Simulation summary

Within DFT (r2SCAN), hexagonal HgKSb (space group P6₃/mmc) is found to have a shear modulus of 15 GPa and a Young's modulus of 37 GPa.
monoclinic BaO₆RaTcTi (space group Cm) was studied in r²SCAN+rVV10, where its calculated band gap equals 1.40 eV.
triclinic F₆MgPd (space group P1̄) was studied in r²SCAN+rVV10, where its density equals 4.15 g/cm³ and its cohesive energy equals 3.79 eV/atom. Experiment gives F6MgPd (LiSbF6 type, R-3) a density of 4.21 g/cm³ (X-ray).
Within DFT-PBE, orthorhombic lead bismuth oxybromide (PbBiO₂Br) (space group Cmcm) is found to have a density of 8.08 g/cm³, an energy above competing phases of -52 meV/atom and a cohesive energy of 3.82 eV/atom.
Within DFT (r2SCAN), Sc5Sn3 (space group P63/mcm) is found to have a volume of 23.4 Å³/atom. Measurements on it find a volume of 22.85 Å³/atom (diffraction).
rhombohedral Sn₂Ti₃ (space group R3̄m) was studied in DFT (r2SCAN), where its largest atomic moment equals 1.04 μB, its magnetisation equals 0.42 T, its size of the spin polarisation at Fermi level equals 2 % and its lead of parallel spins over the best other order equals 0.0 meV per magnetic atom.
LaCu2BS4 (space group I-42m) (gap: HSE06, wavelength: 589, thickness: 500) was studied in DFT (r2SCAN), where its calculated Kane energy of the transition across the least direct gap equals 0.00 eV.
monoclinic Cd₂MnO₆U (space group C2/c) was studied in PBEsol, on the structure from r²SCAN+U, of the electrons alone, where its refractive index in PBEsol equals 2.515 and its birefringence in PBEsol equals 0.154.
Within r²SCAN+rVV10, orthorhombic Al₂Se₄Sr (space group Cccm) is found to have a volume of 26.5 Å³/atom.
Within DFT-PBE, rhombohedral B₆EuNi₁₂ (space group R3̄m) is found to have an energy of formation of -0.37 eV/atom.
Within DFT (r2SCAN), PdPt8Pb (space group I4/mmm) is found to have a shear modulus of 49 GPa and a Young's modulus of 137 GPa.
Within DFT-PBE, tetragonal Pa₂RhSb₄ (space group P4̄m2) is found to have a net moment of 0.00 μB/atom.
trigonal O₉SeZr₃ (space group P3̄) was studied in r²SCAN+rVV10, where its calculated band gap equals 5.01 eV.
tetragonal cadmium indium selenide (CdIn₂Se₄) (space group I4̄2m) was studied in HSE06+D3, where its volume equals 27.5 Å³/atom.
orthorhombic MnSb₂Sr (space group Pnma) was studied in r²SCAN+rVV10, where its volume equals 28.0 Å³/atom.
Within DFT (r2SCAN), tetragonal P₂RbRu₂ (space group I4/mmm) is found to have a volume of 21.5 Å³/atom.